Q: What does BLYP give for Al8Fe4U (No. 12)?
A: The density of states within about 0.4 eV of the Fermi energy is 0.871 states/eV per atom, the degree of spin polarisation around EF is 18.30 % and the highest spin moment of any atom is 1.656 μ_B.
As measured, Al8Fe4U (I4/mmm) has an ordered moment of 1.08 μB (single crystal, for Fe, 4.2 K, single-crystal neutron diffraction).